Simulation summary

When SiC (cubic, F-43m) is measured, the smallest direct gap is 6.0 eV (300 K). When rhombohedral carborundum (R3m, #160) is calculated with GFN1-xTB (tight binding), the calculated smallest valence-to-conduction band gap at the same k-point is 2.045 eV. We ran r²SCAN on rhombohedral Cs₆OCl₄ (R-3c, #167) (+2% uniaxial deformation along [0001], cell otherwise fixed) (remark: doubtful) and found that its hole eff. mass (directional harmonic avg.) is 6.772 m₀. We ran vdW-DF-cx on hexagonal TaMoSe₄ (P-6m2, #187) and found that its atomic volume is 20.7 Å3/atom. When orthorhombic Sc₃YAl₂N₆ (Pmm2, #25) is calculated with MACE-MPA-0 (machine-learned potential) (remark: without LO-TO splitting), the top zone-centre optical mode is 687 cm^-1. When orthorhombic VMo₃P₄ (Pmm2, #25) (under uniaxial strain of +2% in the [001] direction) is calculated with LDA, the electronic DOS in a window of about ±0.2 eV centered on the Fermi energy is 0.570 states/eV per atom. When orthorhombic GeTeO₄ (Cmmm, #65) is calculated with LDA, the conduction-band effective mass is 0.85 m₀. We ran GFN1-xTB (tight binding) on monoclinic Si₂CGe (Pm, #6) (under uniaxial strain of +2.4% in the [001] direction) and found that its electronic DOS in a window of about ±0.2 eV centered on the Fermi energy is 0.071 states/eV per atom, its energy relative to the unstrained structure is 4.971 meV/atom and its tension-positive uniaxial stress is 3.862 GPa. We ran PBE on trigonal Ta₂W₃MoN₆ (P3m1, #156) and found that its unit-cell parameter a is 3.015 Å, its length of lattice vector c is 18.82 Å, its volumetric mass density is 12.26 g cm⁻³, its mean nearest-neighbour distance is 1.983 Å, its smallest first-neighbour distance of tungsten is 1.963 Å and its distance from tungsten to the furthest atom in its first coordination sphere is 2.103 Å. We ran r²SCAN+rVV10 on tetragonal lithium indate (I4₁/amd, #141) and found that its conduction-band effective mass is 0.31 m₀. We ran PBEsol on GaAlNP (Pmc21) (-0.75% biaxial strain in the (001) plane) and found that its energy relative to the unstrained structure is 1.419 meV/atom and its mean in-plane stress (negative in compression) is -1.966 GPa. We ran PBEsol on HgIn5 (P-6m2) and found that its electronic DOS in a window of about ±0.2 eV centered on the Fermi energy is 0.428 states/eV per atom. When cubic CaFeH₃ (Pm-3m, #221) is calculated with PBE, the atomic volume is 8.8 Å3/atom. We ran PBEsol on tetragonal barium iron tantalate (P4/mmm, #123) (pressure: 6 GPa) and found that its total magnetic moment per atom is 0.36 μB/atom. We ran PET-OMat-S (machine-learned potential) on spinel cobalt rhodium oxide (ε_biax = -2.25% in the (001) plane) and found that its energy relative to the unstrained structure is 7.726 meV/atom and its mean in-plane stress (negative in compression) is -5.150 GPa. When trigonal Ga₅AlAs₆ (P3m1, #156) is calculated with PBEsol, the unit-cell parameter a is 4.007 Å, the length of lattice vector c is 19.60 Å, the volumetric mass density is 5.027 g cm⁻³, the mean nearest-neighbour distance is 2.451 Å, the smallest first-neighbour distance of arsenic is 2.448 Å and the distance from arsenic to the furthest atom in its first coordination sphere is 2.459 Å. As measured, MoSSe (Janus 1H monolayer, P3m1) has an optical gap of 1.75 eV (monolayer, 77 K, photoluminescence). We ran GFN1-xTB (tight binding) on MoSSe (P-3m1) (remark: doubtful: it relaxed to a cell whose proportions differ from the given one's by over 8%) and found that its calculated band gap is 0.86 eV. We ran HSE06 on orthorhombic Sr₂SnTiO₆ (Pmm2, #25) (using the Ba₂SnTiO₆ cell parameters) and found that its calculated smallest valence-to-conduction band gap at the same k-point is 4.182 eV. We ran PBE on rhombohedral Mo₄Ge₃Sn (R3m, #160) and found that its ΔH_f is 0.34 eV/atom. When AuGa2 (Fm-3m) is measured, the volume is 18.57 Å³/atom (diffraction). We ran MACE-MPA-0 (machine-learned potential) on AuGa2 (Fm-3m) and found that its atomic volume is 19.9 Å3/atom. When Ba2ScNbO6 (Pmm2) is calculated with PBE, the calculated smallest valence-to-conduction band gap at the same k-point is 1.243 eV. When tetragonal HfTaC₂ (P-4m2, #115) (ε_biax = +1% in the (100) plane) is calculated with PET-OMat-S (machine-learned potential), the atomic volume is 15.1 Å3/atom. When Li4EuPr2Si4 (Immm) is calculated with PBE+U, the ΔH_f is -0.46 eV/atom. We ran PBEsol on Ba3ZrSn2O9 (P4/mmm) (+1% uniaxial strain along [001]) and found that its energy relative to the unstrained structure is 1.018 meV/atom and its tension-positive uniaxial stress is 2.456 GPa. When orthorhombic GeSiO₄ (Cmmm, #65) (+3% uniaxial deformation along [010], cell otherwise fixed) is calculated with r²SCAN, the calculated band gap is 3.42 eV. When rhombohedral Mn₂NiCuSb₂ (R3m, #160) is calculated with PBE, the atomic volume is 18.1 Å3/atom. When rhombohedral InGaPAs (R3m, #160) (using the InGaPSb cell parameters) is calculated with PET-OMat-S (machine-learned potential), the elastic constant C44 is 28.14 GPa. We ran MACE-MPA-0+D3(BJ) (machine-learned potential) on trigonal MgCdZnSe₃ (P3m1, #156) and found that its bulk modulus K is 51 GPa. We ran PBE on rhombohedral RuIr₃O₈ (R-3, #148) (ε_biax = +1% in the (11-20) plane) and found that its energy relative to the unstrained structure is 3.050 meV/atom and its mean in-plane stress (negative in compression) is 5.159 GPa. As measured, SrHfO3 (Pnma) has a band gap of 6.1 eV (film, spectroscopic ellipsometry). When orthorhombic strontium hafnium oxide (Pnma, #62) is calculated with PBE0@PBE, the calculated smallest valence-to-conduction band gap at the same k-point is 6.813 eV. We ran rev-vdW-DF2 on orthorhombic Pt₂GaBi (Pmmn, #59) (remark: without LO-TO splitting) and found that its top zone-centre optical mode is 220 cm^-1. When InGa3N4 (Pm) (+2% uniaxial strain along [010], other dimensions held) is calculated with PBE (remark: doubtful), the ⟨ε_∞⟩ is 8.147 and the directionally averaged long-wavelength refractive index is 2.854. We ran PBE on rhombohedral zinc(II) sulfide (R3m, #160) ([11-20], [0001] shear strain component = +3%) and found that its mean nearest-neighbour distance is 2.352 Å, its smallest first-neighbour distance of sulfur is 2.351 Å and its distance from sulfur to the furthest atom in its first coordination sphere is 2.365 Å.